Computed values

In the lab, GaNiFe2 (Fm-3m) shows a volume of 12.07 Å³/atom (diffraction).
Q: What does r²SCAN give for GaNiFe$_2$ inverse Heusler alloy?
A: The volume is 11.7 Å³/atom.

Task: estimate the r²SCAN result for CmSi$_3$N$_5$ (P2$_1$2$_1$2$_1$).
Answer: volume 11.6 Å³/atom

Task: estimate the r²SCAN result for Pt$_2$MnSc (I4/mmm).
Answer: volume 16.1 Å³/atom

Task: estimate the r²SCAN result for MgHf3Co8 (P3m1).
Answer: volume 13.5 Å³/atom

Q: What does r²SCAN give for Al$_2$GaMg$_8$ (Immm)?
A: The volume is 20.9 Å³/atom.

Task: estimate the r²SCAN result for ordered Ba$_{0.5}$Ca$_{0.5}$TiO$_3$ (Amm2).
Answer: volume 12.7 Å³/atom

Q: What does r²SCAN give for Tl4As2O7 (P-3m1)?
A: The volume is 18.1 Å³/atom.

Q: What does r2SCAN+rVV10 give for Tl$_7$Sb$_2$ (Im-3m)?
A: The volume is 29.7 Å³/atom.

Task: estimate the r²SCAN result for Pd$_2$NiCa$_2$ (Immm).
Answer: volume 20.1 Å³/atom

Measurements on C8H8N2O2 (P-1) find a volume of 9.40 Å³/atom (293 K, diffraction).
Q: What does r2SCAN+rVV10 give for C$_8$H$_8$N$_2$O$_2$ (P-1)?
A: The volume is 8.7 Å³/atom.

Task: estimate the r2SCAN+rVV10 result for Cu$_3$MgBa$_2$Sb$_4$ (P-4m2).
Answer: volume 24.6 Å³/atom

Task: estimate the r²SCAN result for GaBa$_2$Si$_3$ (Fmmm).
Answer: volume 25.8 Å³/atom

Q: What does r²SCAN give for SnAgK$_2$F$_8$ (P-1)?
A: The volume is 17.4 Å³/atom.

Q: What does r²SCAN give for ZrCuGe2 (P4/nmm)?
A: The volume is 16.5 Å³/atom.

Task: estimate the r²SCAN result for GaPd$_6$Ba$_2$Ge (C2/m).
Answer: volume 21.8 Å³/atom

Task: estimate the r2SCAN+rVV10 result for NpInCaCl$_6$ (P-31c).
Answer: volume 31.8 Å³/atom

Task: estimate the r²SCAN result for V$_3$TiC$_2$P$_2$ (P3m1).
Answer: volume 11.4 Å³/atom

Q: What does r²SCAN give for NiCoMo (Imm2)?
A: The volume is 12.1 Å³/atom.

Task: estimate the r²SCAN result for Ga$_2$NbZr$_2$ (P4/mbm).
Answer: volume 18.9 Å³/atom

Task: estimate the r²SCAN result for Ca3Ag7Zn2 (R-3m).
Answer: volume 20.6 Å³/atom

Q: What does r2SCAN+rVV10 give for SnInSe (I4/mmm)?
A: The volume is 25.9 Å³/atom.

Task: estimate the r2SCAN+rVV10 result for HfNp$_3$Rb$_4$S$_8$ (R-3m).
Answer: volume 27.0 Å³/atom

Task: estimate the r2SCAN+rVV10 result for C$_8$H$_{18}$Si$_2$ (P2$_1$/c).
Answer: volume 9.9 Å³/atom

Task: estimate the r2SCAN+rVV10 result for ordered AlSb$_{0.5}$As$_{0.5}$ (P-4m2).
Answer: volume 25.8 Å³/atom